First-principles data

Task: estimate the PBEsol result for Ca$_{4}$Cu$_{2}$S$_{5}$O (C2/m, No. 12).
Answer: lattice constant a 5.704 Å, lattice constant b 14.03 Å, lattice constant c 5.700 Å, density 3.412 g/cm³, mean distance to the nearest neighbour 2.313 Å and β of the conventional cell 98.30 °

Q: What does r²SCAN+rVV10 give for SiSb$_{4}$Te$_{7}$ (P$\bar{3}$m1, No. 164) (-2.4% biaxial strain parallel to (0001))?
A: The lattice constant a is 4.149 Å, the lattice constant c is 24.70 Å, the density is 6.350 g/cm³, the mean distance to the nearest neighbour is 2.966 Å, the shortest distance from Te to its first shell of neighbours is 2.889 Å and the longest distance from Te to its first shell of neighbours is 3.169 Å.

Task: estimate the HSE06 result for SrCaFeN$_{2}$ (strontium calcium iron nitride) (C2/m, No. 12) (-2.25% [100] uniaxial strain).
Answer: lattice constant a 11.60 Å, lattice constant b 5.005 Å, lattice constant c 7.511 Å, density 3.943 g/cm³, mean distance to the nearest neighbour 2.125 Å and shortest distance from N to its first shell of neighbours 1.889 Å

Task: estimate the PBEsol result for MgMnGe (magnesium manganese germanide) (P4/nmm, No. 129).
Answer: lattice constant a 3.828 Å, lattice constant c 6.444 Å, density 5.340 g/cm³ and mean distance to the nearest neighbour 2.556 Å
As measured, it has a = 3.949 Å (powder, neutron diffraction at low temperature).

Task: estimate the r²SCAN+D3(BJ) result for TiSe$_{2}$ (titanium selenide) (P6$_{3}$mc, No. 186) (under an applied pressure of 3 GPa).
Answer: lattice constant a 3.489 Å, lattice constant c 11.77 Å, density 5.506 g/cm³, mean distance to the nearest neighbour 2.526 Å, shortest distance from Se to its first shell of neighbours 2.523 Å and longest distance from Se to its first shell of neighbours 2.532 Å
Experimentally, TiSe2 (hexagonal, P-3m1) at ambient pressure has a density of 5.26 g/cm³.

Q: What does r2SCAN give for Mg$_{2}$Cu$_{3}$SbO$_{6}$ (R$\bar{3}$c, No. 167)?
A: The lattice constant a is 5.341 Å, the lattice constant c is 34.46 Å, the density is 5.349 g/cm³, the mean distance to the nearest neighbour is 1.898 Å, the shortest distance from Cu to its first shell of neighbours is 1.846 Å and the longest distance from Cu to its first shell of neighbours is 1.846 Å.
Experiment gives it a = 5.344, c = 34.327 Å.

Q: What does r2SCAN give for eta-Mn3N2 (I4/mmm) (no spin)?
A: The lattice constant a is 2.756 Å, the lattice constant c is 11.26 Å, the density is 7.492 g/cm³ and the mean distance to the nearest neighbour is 1.912 Å.
Experiment gives Mn3N2 (I4/mmm) a = 2.977, c = 12.265 Å (powder, XRD Rietveld refinement).

Task: estimate the HSE06 result for Ba4SnGe3O12 (P1) (-2% biaxial strain in the (001) plane).
Answer: lattice constant a 4.417 Å, lattice constant b 5.761 Å, lattice constant c 13.45 Å, density 5.232 g/cm³, mean distance to the nearest neighbour 1.940 Å and shortest distance from Ge to its first shell of neighbours 1.706 Å